Simulation summary

At the PBEsol level, a (10-11)-oriented film of BaFe$_{2}$H$_{6}$ (about 9 Å thick, orientation given in the ordered crystal's axes, with fluorine in place of the outermost hydrogen) shows an out-of-plane distance between the outermost atoms of 8.499 angstrom and a minimum distance d$_{min}$ from a substitution site to any atom in the rest of the slab of 1.919 angstrom. At the PBEsol level, the (100) facet of CoGaPtTi [I-4m2] (film 7.7 angstroms in thickness) shows an electronic density of states near the Fermi level (within about 0.2 eV) of 0.694 states/eV per atom. At the PBEsol level, GePt$_{4}$Y [Pmma] shows a cell volume per atom of 17.0 Å^3/atom. According to PET-OMAD-S (machine-learned potential), AlP$_{3}$Si [Pnma] has a cell volume per atom of 17.5 Å^3/atom. In experiments on it, the volume is 17.61 Å³/atom (diffraction). According to MACE-MPA-0 (machine-learned potential), the point defect Sc$_{\mathrm{Mg}}^{0}$ in La$_{5}$MgSc$_{2}$ [I4mm] (32 atoms per supercell, pure elements as reference) (remark: doubtful: it relaxed to a cell whose proportions differ from the given one's by over 8%) has an E$_{f}$ of 0.12 eV. At the DD-RSH-CAM level, As substituting for Bi (site 1 of 2) in Ba2Bi2O7 [Imma] (1 in 8) shows a calculated largest energy gap near the Fermi level of 2.196 eV and a calculated HOMO-LUMO gap of 2.196 eV. At the r2SCAN level, the point defect Fe$_{\mathrm{Co}}$ (site 1 of 5) in Co$_{5}$Ir$_{2}$Ru$_{3}$ [P3m1] (doped with 6.67% iron) shows an electronic density of states near the Fermi level (within about 0.4 eV) of 0.939 states/eV per atom, an electron spin polarization in an energy window around E$_{F}$ of -26.13 %, a total spin moment per cell of 29.3 μ_B and a largest on-site spin moment of 2.928 μ_B. At the r2SCAN level, the point defect Ag$_{\mathrm{Mg}}^{0}$ in AgCuIrMg$_{3}$Y$_{3}$ [P3] (periodic cell with 27 atoms) shows an average outward relaxation of the first-neighbor shell around the defect of -0.019 angstrom and a greatest distance moved by any host atom of 0.131 angstrom.